First-principles data

Cd3 Ga2 Te6 (C2, monoclinic) was studied in DFT-HSE06, where its volume per atom equals 33.8 Å³/atom.
Br6 Cd1 Rb4 (R-3c, rhombohedral) was studied in DFT-r2SCAN, where its ΔE_f equals -1.76 eV per atom. In experiments on it, the formation enthalpy is -1920 kJ/mol, or -1.81 eV per atom (by solution calorimetry).